{"formula": "NbWMn6", "sg": "#67", "xc": "DFT (r2SCAN)", "magnetic moment [μB/atom]": 0.00}
{"formula": "Bi2IrVTe6", "sg": "#6", "xc": "r2SCAN+rVV10", "computed band gap [eV]": 0.00}
{"formula": "LuV2Fe10", "sg": "#71", "xc": "DFT (r2SCAN)", "bulk modulus [GPa]": 138}
{"formula": "CuCoIn2Se5", "sg": "#1", "xc": "r2SCAN+rVV10", "density [g/cm³]": 5.93, "energy above competing phases [meV/atom]": 44, "cohesive energy [eV/atom]": 3.59}
{"formula": "Co4Pd5", "sg": "#139", "xc": "DFT (r2SCAN)", "shear modulus [GPa]": 70, "Young's modulus [GPa]": 185}
{"formula": "Ni2Mo3O8", "sg": "#186", "xc": "r2SCAN+U", "computed band gap [eV]": 2.25, "observed": "band gap = 1.7 eV (polar hexagonal A2Mo3O8 (kamiokite type), single crystal, optical transmittance)"}
{"formula": "Co2MnSiO6", "sg": "#2", "xc": "r2SCAN+U", "formation energy [eV/atom]": -2.00}
{"formula": "Ti4Mo13Re3S32", "sg": "R3m", "xc": "DFT (r2SCAN)", "volume [Å³/atom]": 18.2}
{"formula": "Fr2CuAlF6", "sg": "#12", "xc": "HSEsol", "volume [Å³/atom]": 19.2}
{"formula": "Cu2Hg2O5", "sg": "C2", "xc": "the learned potential PET-MAD, at its own relaxed structure and not DFT's", "volume in a learned potential, at its own relaxed structure [Å³ per atom]": 12.22, "formation energy in a learned potential, at its own relaxed structures [eV per atom]": -0.386, "energy above rivals in a learned potential, at its own relaxed structures [meV per atom]": 151}
{"formula": "ZnSb (zinc monoantimonide)", "sg": "#129", "xc": "the learned potential PET-MAD, at its own relaxed structure and not DFT's", "volume in a learned potential, at its own relaxed structure [Å³ per atom]": 22.69, "formation energy in a learned potential, at its own relaxed structures [eV per atom]": 0.095, "energy above rivals in a learned potential, at its own relaxed structures [meV per atom]": 179, "observed": "ZnSb (Pbca): volume = 24.41 Å³/atom (diffraction), formation enthalpy = -3.5 kcal/mol (298 K)"}
{"formula": "TiTa4Se5S3", "sg": "P63mc", "xc": "r2SCAN+rVV10", "volume [Å³/atom]": 19.5}